First-principles data

compound & symmetry & system & method & result & experimental value \\
\hline
LiZr$_{4}$N$_{4}$Cl$_{4}$ & R$\bar{3}$m & - & PBE+D3(BJ) & length of lattice vector a 3.637 angstrom; unit-cell edge length c 56.14 angstrom; ρ 4.412 g cm⁻³; average distance from each atom to its closest neighbor 2.298 angstrom; shortest Zr–X distance (X in the first shell) 2.068 angstrom; distance from Zr to its farthest first-shell neighbor 2.230 angstrom & - \\
chalcopyrite zinc germanium arsenide & - & biaxial ε$_{∥}$ = +1.5%, (001) plane & DFT-r2SCAN & length of lattice vector a 5.759 angstrom; unit-cell edge length c 11.05 angstrom; ρ 5.217 g cm⁻³; average distance from each atom to its closest neighbor 2.457 angstrom; shortest Ge–X distance (X in the first shell) 2.453 angstrom; distance from Ge to its farthest first-shell neighbor 2.453 angstrom & unstrained ZnGeAs2 (chalcopyrite, I-42d): a = 5.672, c = 11.153 Å (298 K), density = 5.32 g/cm³ \\
barium zirconate & I4/mcm & under uniaxial strain of -0.5% in the [001] direction & DFT-PBEsol & length of lattice vector a 5.918 angstrom; unit-cell edge length c 8.339 angstrom; ρ 6.289 g cm⁻³; average distance from each atom to its closest neighbor 2.245 angstrom; shortest Ba–X distance (X in the first shell) 2.863 angstrom; mean transverse normal strain 0.125 % & unstrained BaZrO3 (cubic, Pm-3m): density = 6.26 g/cm³ (theoretical density) \\
Zr2Ti3N5 & C2/m & at 3 GPa & DFT-r2SCAN & length of lattice vector a 10.28 angstrom; cell length b 3.097 angstrom; unit-cell edge length c 7.585 angstrom; ρ 6.252 g cm⁻³; average distance from each atom to its closest neighbor 2.121 angstrom; shortest Zr–X distance (X in the first shell) 2.188 angstrom & - \\
Ba2AuSbS4 & Pmmm & at 1.5 GPa & DFT-PBEsol & length of lattice vector a 4.136 angstrom; cell length b 5.464 angstrom; ρ 5.567 g cm⁻³; average distance from each atom to its closest neighbor 2.744 angstrom & - \\
TaNb$_{5}$P$_{6}$ & Imm2 & biaxial ε$_{∥}$ = -1.2%, (010) plane & DFT-PBE & length of lattice vector a 3.300 angstrom; cell length b 10.14 angstrom; unit-cell edge length c 11.28 angstrom; ρ 7.311 g cm⁻³; average distance from each atom to its closest neighbor 2.526 angstrom; shortest Ta–X distance (X in the first shell) 2.532 angstrom & - \\
Mn2SSe & R-3m & no spin & DFT-PBE & length of lattice vector a 3.437 angstrom; unit-cell edge length c 16.51 angstrom; ρ 6.517 g cm⁻³; average distance from each atom to its closest neighbor 2.313 angstrom & - \\
InCuO & Cmme & - & DFT-PBEsol & length of lattice vector a 5.938 angstrom; ρ 6.453 g cm⁻³; average distance from each atom to its closest neighbor 1.997 angstrom & - \\
Ge3SSeTe & Cm & - & DFT-PBE & length of lattice vector a 17.67 angstrom; cell length b 4.010 angstrom; unit-cell edge length c 4.278 angstrom; ρ 5.058 g cm⁻³; average distance from each atom to its closest neighbor 2.614 angstrom; conventional-cell β 98.60 deg & - \\
B2 TiRu & Pm$\bar{3}$m & under 3 GPa & DFT-PBE & length of lattice vector a 3.066 angstrom; ρ 8.578 g cm⁻³; average distance from each atom to its closest neighbor 2.656 angstrom; shortest Ru–X distance (X in the first shell) 2.656 angstrom; distance from Ru to its farthest first-shell neighbor 2.656 angstrom; ΔV/V$_{0}$ -1.378 % & TiRu (Pm-3m) at ambient pressure: a = 3.06 Å \\
Mg3Zn5S4Se4 & Pm & +1.5% uniaxial strain along [010] & DFT-PBEsol & length of lattice vector a 9.408 angstrom; cell length b 4.012 angstrom; unit-cell edge length c 9.404 angstrom; ρ 3.952 g cm⁻³; average distance from each atom to its closest neighbor 2.388 angstrom; shortest Se–X distance (X in the first shell) 2.426 angstrom & - \\
Fe$_{3}$Co$_{2}$Ni$_{7}$ & P$\bar{4}$m2 & - & DFT-PBEsol & length of lattice vector a 3.501 angstrom; unit-cell edge length c 10.36 angstrom; ρ 9.109 g cm⁻³; average distance from each atom to its closest neighbor 2.450 angstrom; shortest Co–X distance (X in the first shell) 2.445 angstrom; distance from Co to its farthest first-shell neighbor 2.476 angstrom & - \\